{"formula": "orthorhombic SrSiN₂", "sg": "Cmce, no. 64", "xc": "PBEsol", "volume [Å³ per atom]": 13.6, "measured": "SrSiN2 (P21/c): volume = 13.81 Å³/atom (diffraction)"}
{"formula": "orthorhombic Ir₂Ru", "sg": "Immm, no. 71", "xc": "r²SCAN", "transverse speed of sound in a polycrystal [km/s]": 3.583, "elastic Debye temperature [K]": 489.6}
{"formula": "trigonal VSTe", "sg": "P3m1, no. 156", "xc": "LDA (VWN)", "density of states within about 0.2 eV of the Fermi level [states/eV per atom]": 0.798, "spin polarisation near the Fermi level [%]": -0.84, "largest spin moment on one atom [μB]": 0.805}
{"formula": "orthorhombic BaSrFe₂Rh₂P₄", "sg": "C222, no. 21", "xc": "PBEsol", "density of states within about 0.4 eV of the Fermi level [states/eV per atom]": 0.455, "shear modulus (Hill average) [GPa]": 57.31, "Young's modulus (Hill average) [GPa]": 144.1, "highest zone-centre vibration of the computed cell [cm⁻¹]": 430.1, "energy of mixing from BaFeRhP2 and SrFeRhP2 in the I-4m2 structure [meV/atom]": 6.769, "Poisson's ratio (Hill average)": 0.257}